First-principles data

At the r2SCAN+rVV10 level, a film of R3m NiS (02-21) on I-43d Cu15Si4 (110) shows a work of separation of 2.17 J/m², a closest atomic contact across the interface of 2.20 Å and a work function of NiS minus that of Cu15Si4 of 0.968 eV.
According to r2SCAN+rVV10 with HSE06 band edges, the 2D heterostructure GaS/WTeSe has a conduction band offset E_c(GaS) − E_c(WTeSe) of 0.373 eV.
According to r2SCAN+rVV10 with HSE06 band edges, a Pm-3m TlBr (110)/P42/mnm SnO2 (110) junction has a valence band offset E_v(TlBr) − E_v(SnO2) of 1.77 eV and a conduction band offset E_c(TlBr) − E_c(SnO2) of 0.766 eV.
According to HSE06 + spin-orbit coupling, GaAs/Ga0.1875Al0.8125As, strained to GaAs0.4375P0.5625 (001) has a conduction band offset E_c(Ga0.1875Al0.8125As) − E_c(GaAs) of -0.145 eV, a valence band offset E_v(GaAs) − E_v(Ga0.1875Al0.8125As) of 0.501 eV, a computed band gap E_g of GaAs of 1.42 eV and a computed band gap E_g of Ga0.1875Al0.8125As of 1.77 eV.
At the HSE06 with r2SCAN's spin-orbit shift level, the 2D heterostructure BiClTe/TeO2 shows a computed band gap E_g of TeO2 of 3.67 eV and a computed band gap E_g of BiClTe of 1.54 eV.
At the a dielectric-dependent hybrid + spin-orbit coupling level, β-Ga1.75Al0.25O3/β-Ga1.25Al0.75O3, strained to β-Ga2O3 (001) (remark: this method failed a lab check: barrier for holes) shows a valence band offset E_v(β-Ga1.75Al0.25O3) − E_v(β-Ga1.25Al0.75O3) of 0.0446 eV.
According to r2SCAN+rVV10, a film of P212121 KAs (010) on I41/amd ZrSiO4 (100) has a work of separation of 0.407 J/m², a closest atomic contact across the interface of 2.57 Å and an interface dipole potential of -1.66 eV.
At the r2SCAN+rVV10 level, P63/mmc NbSe2(0001) on P213 CoSi(111) shows a work of separation of 2.16 J/m², a closest atomic contact across the interface of 2.31 Å and a work function of NbSe2 minus that of CoSi of 0.938 eV.
According to r²SCAN, amorphous SiO2/HfO2 with an oxide layer of 75% Na and 25% B (remark: a learned potential made the glass) has an added stack thickness Δt of 1.65 Å and a formation energy per cation from the crystalline oxide of -1.02 eV.
According to r2SCAN+rVV10 with HSE06 band edges, P42/mnm IrO2(110) on Pm-3m Mg3NF3(100) (remark: this method failed a lab check: a barrier's change between two metals on one substrate) has an electron Schottky barrier of 4.09 eV and a hole Schottky barrier of 1.39 eV.
According to r2SCAN+rVV10, a film of R-3m Ca2AsI (10-11) on F-43m GaAs (110) has a work of separation of 0.401 J/m², a closest atomic contact across the interface of 2.70 Å and an interface dipole potential of -0.306 eV.
At the r²SCAN level, pyrochlore Y2Ti2O7 shows an E_form of -3.6 eV atom⁻¹. As measured, it has a formation enthalpy of -3870 kJ/mol (powder, 298.15 K, oxide melt solution calorimetry).